Computed values

MACE-MPA-0 (machine-learned potential) run on monoclinic InSc5N6 (space group C2/m) finished: V/N = 11.7 A^3/atom
PBE run on TaNb2N3 (space group R32) finished: lowest Γ-point phonon frequency excluding acoustic modes (imaginary reported as negative) = 240.6 1/cm
PBEsol run on monoclinic SnIn2SiO7 (space group Cm) finished: CBM effective mass = 0.27 m₀
GW (G0W0 from PBEsol) run on rhombohedral Ge3SiO8 (space group R-3), (0001) in-plane biaxial strain of +2.4% finished: calculated Eg^dir = 2.627 eV
SevenNet-l3i5+D3(BJ) (machine-learned potential) run on monoclinic NbScSr2O6 (space group C2/c) finished: formation energy from the elements = -3.17 eV per atom
PBEsol run on monoclinic SnPdAg2 (space group Pm) finished: V/N = 17.2 A^3/atom
PBE+U run on hexagonal Rh7Eu2GdB2 (space group P63/mmc) finished: net magnetization = 1.76 μB per atom
PBE run on Mn2SSe (space group P3m1) (remark: not the ground state) finished: net magnetization = 2.47 μB per atom
PBEsol run on hexagonal TaVSe4 (space group P-6m2), (0001) in-plane biaxial strain of -1.6% finished: net magnetization = 0.13 μB per atom
HSE06@PBE run on PbBr2, sheet, +1.2% biaxial strain in its plane finished: electron affinity = 3.99 eV
LDA run on hexagonal GaInS2 (space group P-6m2), under uniaxial strain of +1.5% in the [0001] direction finished: calculated band-gap energy = 0.92 eV
PBE run on α-MnS (space group Fm-3m), at 12 GPa (remark: not the ground state; without LO-TO splitting) finished: maximum zone-center phonon frequency (no LO-TO splitting) = 299 1/cm; vs measured: MnS (rock salt, Fm-3m) at ambient pressure: highest zone-centre phonon 185 cm⁻¹ (infrared reflectance)
mBJ run on tetragonal WMoZn2O8 (space group I-4) finished: CBM effective mass = 1.94 m₀
MACE-MPA-0 (machine-learned potential) run on trigonal CuLiO2 (space group P3m1) finished: energy per atom referenced to the C2/m structure = 118.3 meV atom⁻¹
GLLB-SC run on orthorhombic cadmium indium selenide (space group Fmm2) finished: calculated band-gap energy = 1.66 eV; vs measured: CdIn2Se4 (P-42m): band gap 1.55 eV (photocurrent spectral response in a photoelectrochemical cell)
r²SCAN run on hexagonal Zn5Sr (space group P6/mmm) finished: DOS within ~0.2 eV of EF = 0.344 states/eV per atom
r2SCAN+D3(BJ) run on monoclinic TiZrHf2S2Se6 (space group Cm), (100) in-plane biaxial strain of +0.75% finished: strain-induced change in total energy = 1.116 meV atom⁻¹, average in-plane stress (tensile positive) = 1.118 GPa
PBEsol run on cubic copper (space group Fm-3m) (remark: doubtful) finished: crystal density = 9.367 g/cm³; vs measured: density 8940 kg/m³ (annealed)
bond-order (force field) run on rhombohedral ZnCdTe2 (space group R3m), under 1 GPa finished: V/N = 29.9 A^3/atom
PBEsol run on Hg2BeS2Se (space group I-4m2) finished: formation energy from the elements = -0.38 eV per atom
PBEsol run on A15 OsMo3, (001) in-plane biaxial strain of +1.2% finished: lowest Γ-point phonon frequency excluding acoustic modes (imaginary reported as negative) = 87.33 1/cm
PBE+D3(BJ) run on demicheleite-(Br) (bismuth sulfobromide), under uniaxial strain of +1.5% in the [010] direction finished: length of lattice vector a = 8.141 Å, cell length b = 4.115 Å, lattice parameter c = 9.634 Å, crystal density = 6.606 g/cm³, average nearest-neighbour interatomic distance = 2.766 Å, shortest Bi–neighbor distance in the first coordination shell = 2.626 Å; vs measured: BiSBr (Pnma): a = 8.155, b = 4.064, c = 9.86 Å (powder X-ray diffraction, on the paper's own axes); unstrained BiSBr (Pnma): density 6.83 g/cm³ (298 K, X-ray)
PBE run on BaCaSn2O6 (space group Fm-3m) finished: formation energy from the elements = -2.06 eV per atom
SevenNet-0 (machine-learned potential) run on InAlO3 (space group R3) finished: V/N = 11.2 A^3/atom